| crystal | space group | case | measured | method | remark | result |
|---|---|---|---|---|---|---|
| ScAlN2 | No. 123 | +3.6% [110] uniaxial strain, lateral dimensions fixed | - | DFT-PBEsol | - | hole conductivity effective mass (directional harmonic mean) 0.290 mₑ; strain energy E_s 14.48 meV/atom; stress along the uniaxial loading direction (positive for tension) 12.35 GPa |
| GaAlN2 | No. 156 | - | - | DFT-PBEsol | - | elastic Debye temperature θ_D 725.5 K |
| Pt | Fm-3m | - | electron–phonon coupling constant = 0.6 (empirical, from tunnelling, Tc and specific heat) | DFT-r2SCAN | - | λ 0.696; electron mean free path at room temperature 5.069 nm |
| AgMo | P4/nmm | - | - | PET-OMAD-S (machine-learned potential) | - | lowest q = 0 optical phonon frequency ν_opt (minus sign if imaginary) 84.22 1/cm |
| CoB | Pm-3m | - | - | DFT-r2SCAN | without LO-TO splitting | highest Γ-point phonon frequency 362 1/cm |
| zinc-blende BP | F-43m | -1% uniaxial strain along [111] | unstrained BP (F-43m): band gap = 2.2 eV (powder, optical spectroscopy) | DFT-HSE06 | - | theoretical E_g 2.0 eV |
| anatase (TiO2) | - | +2% biaxial strain parallel to (001) | unstrained TiO2 (anatase, I41/amd): hole mass = 0.8 m_e (298 K) | DFT-PBE | - | hole conductivity effective mass (directional harmonic mean) 1.457 mₑ; strain energy E_s 7.455 meV/atom; average in-plane stress (tensile positive) 5.363 GPa |
| Li3Au | No. 225 | uniaxial strain ε = -1.5% along [001] | - | DFT-r2SCAN | - | electronic density of states near the Fermi level (within about 0.2 eV) 0.301 states/eV per atom; average band velocity magnitude at E_F 7.861 10⁵ m/s; orientationally averaged unscreened plasma frequency 6.092 eV; basal-plane Drude plasma energy ħω_p 6.118 eV; ħω_p,c 6.038 eV; strain energy E_s 0.133 meV/atom |
| PbCdSe2 | No. 166 | - | - | PET-OMAD-S (machine-learned potential) | - | polycrystalline shear modulus in the Voigt-Reuss-Hill approximation 23.96 GPa; aggregate Young's modulus Y (VRH) 63.07 GPa; C11 85.02 GPa; C12 40.99 GPa; C13 43.40 GPa; C33 88.60 GPa |
| rhombohedral GeTe | - | under an applied pressure of 1 GPa | GeTe (Fm-3m) at ambient pressure: volume = 27.27 Å³/atom (diffraction) | DFT-PBE | - | volume 28 A^3/atom |
| TiZrVC2 | No. 160 | - | - | DFT-PBEsol | - | lowest q = 0 optical phonon frequency ν_opt (minus sign if imaginary) 147.4 1/cm; phonon resistivity ρ_ph perpendicular to c at room temperature 22.15 uOhm cm; 300 K lattice-scattering resistivity along c 41.07 uOhm cm; λ 0.396; electron mean free path at room temperature 5.296 nm |
| zinc-blende AlP | - | uniaxial strain ε = +0.8% along [001] | unstrained AlP (F-43m): density = 2.38 g/cm³ (298 K) | DFT-PBEsol | - | mass density 2.349 g/cm^3; avg. NN distance r_NN 2.370 angstrom; minimum distance from Al to its nearest neighbors 2.370 angstrom; d_max from Al to its first coordination shell 2.370 angstrom; mean lateral strain ε_lat -0.269 % |
| Pt2In3 | No. 164 | - | - | DFT-PBEsol | - | formation energy per atom -0.5 eV/atom |
| InAlP2 | P-4m2 | +2.4% biaxial strain in the (100) plane | - | DFT-PBEsol | - | c 5.801 angstrom; mass density 3.599 g/cm^3; avg. NN distance r_NN 2.441 angstrom; minimum distance from P to its nearest neighbors 2.396 angstrom; d_max from P to its first coordination shell 2.565 angstrom; relative change in the (100) interplanar spacing -1.500 % |
| zinc-blende AlAs | F-43m | at 0.5 GPa | AlAs (zinc blende, F-43m) at ambient pressure: highest zone-centre phonon = 363 cm⁻¹ (Raman) | DFT-PBEsol | without LO-TO splitting | highest Γ-point phonon frequency 356 1/cm |
| TiHfCP | No. 156 | - | - | DFT-PBEsol | - | electronic density of states near the Fermi level (within about 0.2 eV) 0.586 states/eV per atom; average band velocity magnitude at E_F 3.003 10⁵ m/s; polycrystalline shear modulus in the Voigt-Reuss-Hill approximation 62.66 GPa; aggregate Young's modulus Y (VRH) 168.7 GPa; C11 308.2 GPa; C12 107.7 GPa |
| ZnCdSeTe | No. 25 | - | - | DFT-PBE | - | volume 29 A^3/atom |
| bcc Rb | - | -0.8% biaxial strain parallel to (001) | unstrained Rb (Im-3m): volume = 88.70 Å³/atom (90 K, diffraction) | PBE+SOC | - | volume 74 A^3/atom |
| ZnO | F-43m | +2.4% biaxial strain in the (001) plane | unstrained ZnO (P63mc): volume = 11.80 Å³/atom (diffraction) | DFT-PBEsol | - | volume 12 A^3/atom |
| YScIn2N4 | No. 99 | - | - | PET-OMat-S (machine-learned potential) | without LO-TO splitting | highest Γ-point phonon frequency 594 1/cm |
| BaSn5 | No. 191 | - | - | DFT-PBEsol | - | formation energy per atom -0.3 eV/atom |
| rock-salt VC | Fm-3m | - | shear modulus = 163 GPa (polycrystal, 298 K), Young's modulus = 430 GPa (polycrystal, ultrasonic) | DFT-PBEsol | - | electronic density of states near the Fermi level (within about 0.2 eV) 0.546 states/eV per atom; average band velocity magnitude at E_F 4.788 10⁵ m/s; polycrystalline shear modulus in the Voigt-Reuss-Hill approximation 226.1 GPa; aggregate Young's modulus Y (VRH) 551.9 GPa; C11 703.9 GPa; C12 142.2 GPa |
| MoSi2-type TaNi2 | - | uniaxial strain ε = +2% along [110] | unstrained TaNi2 (I4/mmm): volume = 13.23 Å³/atom (diffraction) | PET-MAD-S 1.6 (machine-learned potential) | - | volume 13 A^3/atom |
| LaNi2P2 | I4/mmm | - | - | PET-OMAD-S (machine-learned potential) | - | polycrystalline shear modulus in the Voigt-Reuss-Hill approximation 67.45 GPa; aggregate Young's modulus Y (VRH) 170.3 GPa; C11 251.3 GPa; C12 84.36 GPa; C13 83.24 GPa; C33 129.4 GPa |